Simulation summary

## Hf2ZrTi2N5 [Imm2, #44], under biaxial strain of +2% in the (001) plane
revTPSS results
density of states within about 0.2 eV of the Fermi level: 0.366 states/eV per atom

## double perovskite Sr2CuWO6, -3% [100] uniaxial strain
DFT-PBE results
density of states within about 0.2 eV of the Fermi level: 0.097 states/eV per atom
spin polarisation near the Fermi level: 38.41 %
largest spin moment on one atom: 0.519 μB
energy relative to the unstrained cell: 5.695 meV/atom
uniaxial stress, positive in tension: -5.020 GPa
expt.: Sr2CuWO6 (I4/m): ordered moment 0.57 μB (for Cu, at 3 K, by neutron diffraction, on a powder)

## Ti3WIrCu5 [Amm2, #38], under 4 GPa
r²SCAN+rVV10 results
density of states within about 0.2 eV of the Fermi level: 0.623 states/eV per atom

## NbVN2 [Pmm2, #25]
DFT (LDA) results
density of states within about 0.2 eV of the Fermi level: 0.141 states/eV per atom

## NbTaSi2 [Pmm2], -3% uniaxial strain along [001], other dimensions held
DFT-PBEsol results
density of states within about 0.2 eV of the Fermi level: 0.374 states/eV per atom
mean Fermi velocity: 7.167 10⁵ m/s
energy relative to the unstrained cell: 10.74 meV/atom
uniaxial stress, positive in tension: -7.501 GPa

## InBN2 [P-6m2]
rev-vdW-DF2 results
density of states within about 0.2 eV of the Fermi level: 0.116 states/eV per atom

## SrAuSi3 [I4mm, #107], (001) plane strained biaxially by +2.25%, remaining dimensions unchanged
DFT-PBEsol results
density of states within about 0.2 eV of the Fermi level: 0.279 states/eV per atom
mean in-plane stress, positive in tension: 4.106 GPa

## hexagonal close-packed La, under biaxial strain of +1% in the (0001) plane
DFT-PBE results
density of states within about 0.2 eV of the Fermi level: 2.053 states/eV per atom
mean Fermi velocity: 3.256 10⁵ m/s
mean in-plane stress, positive in tension: 0.454 GPa

## AuPb4 [Ccce, #68], [100]–[001] shear strain: +1.8%
DFT-PBE results
density of states within about 0.2 eV of the Fermi level: 0.472 states/eV per atom

## TaSTe [P-6m2, #187]
optB88-vdW results
density of states within about 0.2 eV of the Fermi level: 1.130 states/eV per atom

## MoCo2Al [Fm-3m, #225]
DFT-PBE results
density of states within about 0.2 eV of the Fermi level: 0.852 states/eV per atom
mean Fermi velocity: 2.495 10⁵ m/s
spin polarisation near the Fermi level: 33.11 %
largest spin moment on one atom: 1.128 μB

## Ta2TiVC4 [P2/m, #10], under biaxial strain of +2% in the (001) plane
DFT-PBE results
density of states within about 0.2 eV of the Fermi level: 0.428 states/eV per atom
energy relative to the unstrained cell: 15.51 meV/atom
mean in-plane stress, positive in tension: 11.52 GPa

## Ni3Ir [Pmm2, #25]
DFT-r2SCAN results
density of states within about 0.2 eV of the Fermi level: 1.352 states/eV per atom
mean Fermi velocity: 2.275 10⁵ m/s
spin polarisation near the Fermi level: -56.35 %
largest spin moment on one atom: 0.835 μB

## InBP2 [P3m1, #156], +3% [0001] uniaxial strain
DFT-PBEsol results
density of states within about 0.2 eV of the Fermi level: 0.211 states/eV per atom
mean Fermi velocity: 4.399 10⁵ m/s
energy relative to the unstrained cell: 10.41 meV/atom
uniaxial stress, positive in tension: 5.700 GPa

## Nb2O3Se [P3m1], +3% biaxial strain in the (0001) plane, other dimensions held
DFT (LDA) results
density of states within about 0.2 eV of the Fermi level: 0.986 states/eV per atom

## Au, under 4 GPa
revPBE results
density of states within about 0.2 eV of the Fermi level: 0.277 states/eV per atom
mean Fermi velocity: 13.62 10⁵ m/s

## SnSi3C2Ge2 [Pmm2, #25], under biaxial strain of +1.6% in the (001) plane
DFT-r2SCAN results
density of states within about 0.2 eV of the Fermi level: 0.212 states/eV per atom
mean in-plane stress, positive in tension: 0.374 GPa

## Li2Ag4O3 [P-3m1, #164], under 2 GPa
rSCAN results
density of states within about 0.2 eV of the Fermi level: 0.439 states/eV per atom

## HfMo2C2Si [P3m1]
DFT-PBE results
density of states within about 0.2 eV of the Fermi level: 0.779 states/eV per atom

## Hf2Ti2VN5 [R-3m], -4.5% uniaxial strain along [11-20]
LAK results
density of states within about 0.2 eV of the Fermi level: 0.436 states/eV per atom
energy relative to the unstrained cell: 29.84 meV/atom
uniaxial stress, positive in tension: -21.17 GPa

## B1 ZrN, under biaxial strain of -1.5% in the (001) plane
SCAN results
density of states within about 0.2 eV of the Fermi level: 0.314 states/eV per atom
mean Fermi velocity: 10.61 10⁵ m/s
energy relative to the unstrained cell: 10.48 meV/atom
mean in-plane stress, positive in tension: -10.04 GPa

## TaAsCl [R3m, #160], under 2 GPa
PBE+D3(BJ) results
density of states within about 0.2 eV of the Fermi level: 0.467 states/eV per atom

## Sr2RuNbO6 [P4/mmm, #123], (001) plane strained biaxially by -4.5%, remaining dimensions unchanged
DFT-PBE results
remark: doubtful
density of states within about 0.2 eV of the Fermi level: 0.342 states/eV per atom
spin polarisation near the Fermi level: -4.23 %
largest spin moment on one atom: 0.409 μB
energy relative to the unstrained cell: 83.02 meV/atom

## ZrS2 [Fm-3m, #225]
DFT (LDA) results
remark: doubtful
density of states within about 0.2 eV of the Fermi level: 0.234 states/eV per atom

## NbMoN2 [P3m1, #156], [1-100]–[0001] shear strain: +0.75%
revTPSS results
density of states within about 0.2 eV of the Fermi level: 0.322 states/eV per atom

## TiCrC [P3m1], on the lattice of TiWC
DFT (LDA) results
density of states within about 0.2 eV of the Fermi level: 1.060 states/eV per atom
mean Fermi velocity: 1.477 10⁵ m/s
spin polarisation near the Fermi level: -28.66 %
largest spin moment on one atom: 0.585 μB

## CoNiSi4 [P4/mmm, #123]
DFT-PBEsol results
density of states within about 0.2 eV of the Fermi level: 0.197 states/eV per atom

## Ni2InBi [P4mm, #99], under 12 GPa
DFT-PBEsol results
density of states within about 0.2 eV of the Fermi level: 0.385 states/eV per atom
mean Fermi velocity: 5.704 10⁵ m/s

## HgSnSe2 [R-3m, #166]
DFT-PBE results
density of states within about 0.2 eV of the Fermi level: 0.404 states/eV per atom
mean Fermi velocity: 6.446 10⁵ m/s

## PtCoSi4 [R-3m]
SCAN results
density of states within about 0.2 eV of the Fermi level: 0.186 states/eV per atom

## Co2PtPdSi2 [P-4m2, #115], +3% [001] uniaxial strain
DFT-PBE results
density of states within about 0.2 eV of the Fermi level: 0.540 states/eV per atom
energy relative to the unstrained cell: 9.156 meV/atom
uniaxial stress, positive in tension: 7.032 GPa

## CoPtCu [P3m1, #156], under biaxial strain of +1.6% in the (0001) plane
DFT-PBE results
density of states within about 0.2 eV of the Fermi level: 0.977 states/eV per atom
mean Fermi velocity: 3.499 10⁵ m/s
spin polarisation near the Fermi level: -63.27 %
largest spin moment on one atom: 1.769 μB